DFT results

VSnSe₄ (P3̄m1, No. 164) by r²SCAN+rVV10 => net magnetic moment 0.18 μB/atom
Sr₆Cr₅PtO₁₈ (P3m1, No. 156) by DFT-r2SCAN => net magnetic moment 0.03 μB/atom
Fe₂Pd₃Ag₃ (P4mm, No. 99) by DFT-PBE => net magnetic moment 0.93 μB/atom
CuZnO₂ (R3̄m, No. 166), at 12 gigapascals by DFT-PBE => net magnetic moment 0.25 μB/atom
FeCrVO6 (P42nm) by PBE+U => net magnetic moment 0.33 μB/atom
Mg₂FeO₆, 2D slab by vdW-DF-cx (remark: doubtful: the run may have ended in a false, metastable or unconverged electronic or spin state) => net magnetic moment 0.24 μB/atom
Cs₂Rb₃Fe₃O₆ (I4̄2d, No. 122) by PBE+U => net magnetic moment 0.21 μB/atom
Ti₂NbWCo₈ (Pmm2, No. 25) by DFT-PBEsol (remark: doubtful) => net magnetic moment 0.18 μB/atom
Co₃Ni (P6₃/mmc, No. 194) by DFT-r2SCAN => net magnetic moment 1.50 μB/atom
NaFeHf₂O₆ (Amm2, No. 38) by DFT-PBEsol (remark: not the ground state) => net magnetic moment 0.50 μB/atom
BaCoSO (Cmcm), spins ferromagnetic by DFT-PBEsol => net magnetic moment 0.71 μB/atom
MnFe5Co (Cm), +1.5% biaxial strain in the (100) plane by DFT-PBE => net magnetic moment 2.18 μB/atom
NaFeO₂ (sodium ferrite) (C2/m, No. 12), +2% equibiaxial strain in (001) by AM05 => net magnetic moment 0.00 μB/atom; vs experimental value: unstrained NaFeO2 (R-3m): saturation moment per atom 1.25 μB (in a saturating field, pulsed-field magnetization to 25 T)
AsVSe₄ (P6̄m2, No. 187) by DFT (LDA) => net magnetic moment 0.14 μB/atom
spinel Sc₂MnSe₄, uniaxial strain ε = -3% along [001] by DFT-PBEsol => net magnetic moment 0.71 μB/atom; vs experimental value: unstrained Sc2MnSe4 (Fd-3m): saturation moment per atom 0.6786 μB (single crystal, in a saturating field, 0.5 K, pulsed-field magnetization to 23 T)
Mn2SeTe, sheet by RPBE => net magnetic moment 0.70 μB/atom
PtNiCu₃ (R3m, No. 160), +3% equibiaxial strain in (0001) by DFT (LDA) => net magnetic moment 0.07 μB/atom
Ni₉Pt₂Pd (P4/mmm, No. 123) by revTPSS => net magnetic moment 0.61 μB/atom
FeCoPtNi₅ (P4/mmm, No. 123), uniaxial strain ε = +1.2% along [110] by DFT-PBE => net magnetic moment 1.02 μB/atom
BaTiGa₄ (P6/mmm, No. 191) by DFT-r2SCAN => net magnetic moment 0.33 μB/atom
VPt2Se4Te2 (C2/m) by rSCAN => net magnetic moment 0.20 μB/atom
FeCo₂Te₄ (C2/m, No. 12), at 5 gigapascals by r²SCAN+rVV10 => net magnetic moment 0.34 μB/atom
Fe₃Ni (Pm3̄m, No. 221), lattice parameters set to Fe₃Pd values by DFT-r2SCAN => net magnetic moment 2.36 μB/atom
Cs₂RbNi₃F₉ (P6₃/mmc, No. 194) by PBE+U => net magnetic moment 0.00 μB/atom
Cr₃InN₄ (Pm3̄m, No. 221) by DFT (LDA) (remark: not the ground state) => net magnetic moment 0.93 μB/atom
MnCo (P4/mmm, No. 123) by DFT-PBEsol => net magnetic moment 0.38 μB/atom
Rh₂Ni (P3̄m1, No. 164) by WC => net magnetic moment 0.17 μB/atom
Li₂DyIn (Fm3̄m, No. 225) by r²SCAN+rVV10 => net magnetic moment 1.19 μB/atom
W2CoAl5 (P4/mmm) by DFT-PBE => net magnetic moment 0.20 μB/atom
cubic perovskite strontium cobaltite (Pm3̄m, No. 221), -3% equibiaxial strain in (001) by rSCAN => net magnetic moment 0.53 μB/atom; vs experimental value: unstrained SrCoO3 (cubic perovskite, Pm-3m): saturation moment per atom 0.5 μB
sarcopside-type Ni₃P₂O₈, uniaxially strained by +3% along [010], zero transverse strain by LAK => net magnetic moment 0.46 μB/atom
PdFe (Pm3̄m, No. 221), lattice parameters set to CoFe values by DFT-PBE => net magnetic moment 1.60 μB/atom; vs experimental value: unstrained Fe0.5Pd0.5 (alloy, Fm-3m): saturation moment per atom 1.586 μB